Computed values

DFT (PBEsol) predicts that AlInGa₄P₄As₂ [Cm] (-1% biaxial strain in the (100) plane) has an atomic volume of 21.4 Å³/atom.
DFT-LDA predicts that Ti3Ni4 [R-3] has a density of states N(E) averaged over approximately EF ± 0.4 eV of 0.952 states/eV per atom.
DFT (PBEsol) predicts that MgZnO₂ [P3m1] (+2% biaxial strain in the (0001) plane) has an E_strained − E_unstrained of 5.320 meV per atom and a half-trace of the in-plane stress tensor (compression negative) of 3.426 GPa.
WC gives Ru₄Pt₂NiAl₇ [P4mm] (-2.4% uniaxial strain along [110]) a density of states N(E) averaged over approximately EF ± 0.4 eV of 0.451 states/eV per atom.
PET-MAD-S 1.6+D3(BJ) (machine-learned potential) predicts that Sb₂Te₃ [R3̄m] (+1% biaxial strain in the (0001) plane) has a lowest zone-center optical phonon frequency (negative if imaginary) of 50.18 cm-1.
PET-OMat-S (machine-learned potential) gives ScAlSi [P6̄m2] a highest Gamma-point phonon wavenumber of the calculated cell of 454.6 cm-1.
PET-MAD-S 1.6 (machine-learned potential) predicts that Ga₃AsSb₂ [P3m1] (+3.6% uniaxial strain along [1-100]) has an E_strained − E_unstrained of 9.010 meV per atom and a longitudinal stress in uniaxial tension (+) or compression (−) of 3.009 GPa.
PBE+D3 predicts that SrMg₂CO [P3m1] (-2.4% biaxial strain in the (10-10) plane) (remark: without LO-TO splitting) has a highest optical phonon frequency at Γ of 520 cm-1.
GFN1-xTB (tight binding) predicts that 8H-SiC [P63mc] (+0.75% uniaxial strain along [11-20]) (remark: doubtful) has an effective mass of electrons of 0.54 m0. Measurements on unstrained SiC (phase not stated) find an electron mass of 0.6 m_e (mean value).
PET-OMAD-S (machine-learned potential) predicts that Mg₄NAsCl₂ [I4̄m2] has a ΔHf of -1.00 eV per atom.
HSE06@PBE gives β-InSe [P63/mmc] (-4.5% biaxial strain in the (0001) plane, other dimensions held) a calculated smallest valence-to-conduction band gap at the same k-point of 1.685 eV. When InSe (P63/mmc) is measured, the band gap is 1.34 eV (as the energy of the lowest free exciton, at 17 K, by optical absorption, on a single crystal).
DFT (PBEsol) gives MgZnTe2 [P-4m2] an atomic volume of 30.5 Å³/atom.